DFT results

Heusler Rh2MnGe (Fm-3m); DFT-r2SCAN; formation energy per atom: -0.6 eV per atom
Sr2CuO2Br2 (I4/mmm), on the r2SCAN+U+rVV10 structure; r2SCAN+U+rVV10 with independent particles and HSE06's gap; electronic dielectric constant: 3.93
rock-salt CaTe (Fm-3m); revTPSS; formation energy per atom: -1.8 eV per atom [experiment: formation enthalpy -263.6 kJ/mol (B1, 298.15 K)]
weissbergite (thallium antimony disulfide) (P-1); r2SCAN+rVV10 (remark: with the DFT code's ε∞); static dielectric constant κ: 44 [experiment: static permittivity 11.891 (300 K)]
Co2VGa (Fm-3m); DFT-PBE; volume: 12 Å³/atom [experiment: volume 12.08 Å³/atom (diffraction)]
lanthanum orthophosphate (P2_1/c); MS2; volume: 13 Å³/atom [experiment: volume 12.66 Å³/atom (diffraction)]
zirconium trisulphide (P2_1/m); rVV10; volume: 21 Å³/atom
antimony selenide iodide (Pnma); PBE+D3 (remark: without LO-TO splitting); top zone-centre optical mode: 206 cm^-1 [experiment: SbSeI (Pnma): highest zone-centre phonon 206 cm⁻¹ (film, Raman scattering)]